Computed values

formula & symmetry & functional & B$_0$ [GPa] & observed \\
\hline
tetragonal CrB & I41/amd & DFT-r2SCAN & 272 & CrB (Cmcm): bulk modulus = 269 GPa (powder, X-ray diffraction under hydrostatic compression) \\
L10 NiCu & P4/mmm & DFT-r2SCAN & 193 & - \\